How well do first-principles methods describe C15 TaCo2?

Volume
- lab: 12.59 Å³/atom (diffraction)
- calculated, PBE0: 13.6 Å³/atom
- calculated, revPBE: 12.86 Å³/atom
- calculated, PET-OMat-S (machine-learned potential): 12.63 Å³/atom
- calculated, mBEEF: 12.53 Å³/atom
- calculated, DFT (LDA): 11.88 Å³/atom
- calculated, AM05: 12.16 Å³/atom
- calculated, DFT-PBE: 12.67 Å³/atom
- calculated, r2SCANh: 12.95 Å³/atom
- calculated, r2SCAN+D4: 12.76 Å³/atom
- calculated, DFT-PBEsol: 12.21 Å³/atom
- calculated, DFT-HSE06: 13.6 Å³/atom
- calculated, rev-vdW-DF2: 12.43 Å³/atom
- calculated, MACE-MPA-0 (machine-learned potential): 12.75 Å³/atom
- calculated, DFT-r2SCAN: 12.84 Å³/atom

Lattice constant a
- lab: 6.765 Å (MgCu2 type)
- lab: 6.72 Å (β, C15 Cu2Mg type, high-temperature phase)
- lab: 6.759 Å (MgCu2 type (C15), X-ray diffraction)
- calculated, r2SCAN+D4: 6.741 Å
- calculated, DFT (LDA): 6.582 Å
- calculated, DFT-PBEsol: 6.643 Å
- calculated, DFT-PBE: 6.721 Å
- calculated, revPBE+D3: 6.643 Å
- calculated, optB86b-vdW: 6.677 Å
- calculated, vdW-DF3-opt2: 6.676 Å
- calculated, PBE+D3: 6.664 Å
- calculated, revPBE: 6.758 Å
- calculated, DFT-r2SCAN: 6.754 Å
- calculated, r2SCAN-L: 6.728 Å
- calculated, r2SCAN+D3: 6.724 Å
- calculated, r2SCANh: 6.774 Å
- calculated, rVV10: 6.763 Å